First-principles data

We ran r2SCAN meta-GGA on SiC (space group P3m1, no. 156) (under 2 GPa pressure) and found that its density of states within about 0.2 eV of the Fermi level is 0.168 states/eV per atom. We ran DFT (PBEsol) on RhPd (space group P4/mmm, no. 123) (keeping the CoPd lattice) and found that its density of states within about 0.2 eV of the Fermi level is 1.526 states/eV per atom and its mean Fermi velocity is 3.967 10⁵ m/s. When HfZrTiN3 (space group P3m1, no. 156) is calculated with SCAN, the density of states within about 0.2 eV of the Fermi level is 0.329 states/eV per atom. We ran DFT (PBEsol) on CoRh3 (space group Cmmm, no. 65) (keeping the CoCu3 lattice) and found that its density of states within about 0.2 eV of the Fermi level is 1.631 states/eV per atom, its mean Fermi velocity is 3.067 10⁵ m/s, its spin polarisation near the Fermi level is -32.70 % and its largest spin moment on one atom is 1.444 μB. When a sheet of GaSb is calculated with r2SCAN meta-GGA, the density of states within about 0.2 eV of the Fermi level is 0.384 states/eV per atom. When Hf2RuNi (space group P4/mmm, no. 123) (+2% (001) biaxial strain) is calculated with r2SCAN meta-GGA, the density of states within about 0.2 eV of the Fermi level is 0.678 states/eV per atom. We ran optB88-vdW on ZrMoCSi (space group R3m, no. 160) and found that its density of states within about 0.2 eV of the Fermi level is 0.363 states/eV per atom and its mean Fermi velocity is 2.879 10⁵ m/s. We ran DFT (PBEsol) on InPt2 (space group Fd-3m, no. 227) and found that its density of states within about 0.2 eV of the Fermi level is 0.810 states/eV per atom. We ran rSCAN on TiNiSi4 (space group Amm2, no. 38) and found that its density of states within about 0.2 eV of the Fermi level is 0.510 states/eV per atom. We ran DFT (PBE) on PtNiSi2 (space group Pmc21) (-0.8% biaxial strain in the (100) plane) and found that its density of states within about 0.2 eV of the Fermi level is 0.241 states/eV per atom, its energy relative to the unstrained cell is 1.320 meV/atom and its mean in-plane stress, positive in tension is -1.843 GPa. We ran PBE+D3(BJ) on Li4Cu2GeSb (space group P-4m2) (+3.6% biaxial strain in the (100) plane) and found that its density of states within about 0.2 eV of the Fermi level is 0.214 states/eV per atom. When Pd4GeTi (space group P-6m2) (at 3 GPa) is calculated with DFT (PBE), the density of states within about 0.2 eV of the Fermi level is 0.721 states/eV per atom. When kappa-Fe3AlC (space group Pm-3m, no. 221) is calculated with DFT (PBEsol), the density of states within about 0.2 eV of the Fermi level is 0.981 states/eV per atom, the spin polarisation near the Fermi level is -53.43 %, the shear modulus (Hill average) is 105.3 GPa, the Young's modulus (Hill average) is 275.2 GPa, the elastic constant C44 is 69.80 GPa and the largest spin moment on one atom is 1.057 μB. When hcp Ni (space group P63/mmc) is calculated with DFT (PBE), the density of states within about 0.2 eV of the Fermi level is 1.956 states/eV per atom, the mean Fermi velocity is 2.184 10⁵ m/s, the spin polarisation near the Fermi level is -83.06 % and the largest spin moment on one atom is 0.682 μB. As measured, Ni (Fm-3m) has an ordered moment of 0.62 μB (for Ni, neutron scattering). When PtIn2 (space group Fm-3m, no. 225) is calculated with DFT-LDA, the density of states within about 0.2 eV of the Fermi level is 0.367 states/eV per atom and the mean Fermi velocity is 11.69 10⁵ m/s. When CaCuOTe (space group Cmcm, no. 63) is calculated with revTPSS, the density of states within about 0.2 eV of the Fermi level is 0.240 states/eV per atom. We ran DFT-LDA on Mn3IrAl3Sn (space group P-6m2) and found that its density of states within about 0.2 eV of the Fermi level is 0.709 states/eV per atom, its spin polarisation near the Fermi level is 9.15 % and its largest spin moment on one atom is 1.782 μB. We ran rev-vdW-DF2 on Fe2LuSi2 (space group I4/mmm, no. 139) and found that its density of states within about 0.2 eV of the Fermi level is 0.920 states/eV per atom. When VW (space group Cmmm) is calculated with DFT (PBE), the density of states within about 0.2 eV of the Fermi level is 0.927 states/eV per atom and the mean Fermi velocity is 4.799 10⁵ m/s. When Ta2TiW2C5 (space group C2/m) is calculated with DFT-LDA, the density of states within about 0.2 eV of the Fermi level is 0.335 states/eV per atom. We ran AM05 on ordered CuS0.5Se0.25Te0.25 (space group P3m1, no. 156) and found that its density of states within about 0.2 eV of the Fermi level is 0.702 states/eV per atom. We ran AM05 on Sr2MnCoO6 (space group P4/mmm, no. 123) (-2.4% (100) biaxial strain) and found that its density of states within about 0.2 eV of the Fermi level is 0.609 states/eV per atom, its spin polarisation near the Fermi level is 9.36 % and its largest spin moment on one atom is 2.207 μB. When Ba3Al2Sn2 (space group Immm, no. 71) is calculated with vdW-DF-C09, the density of states within about 0.2 eV of the Fermi level is 0.356 states/eV per atom. We ran r2SCAN meta-GGA on ordered PtGe0.4Si0.6 (space group C2/m, no. 12) (keeping the Co5Ge2Si3 lattice) (remark: doubtful: it relaxed to a cell whose proportions differ from the given one's by over 8%) and found that its density of states within about 0.2 eV of the Fermi level is 0.228 states/eV per atom.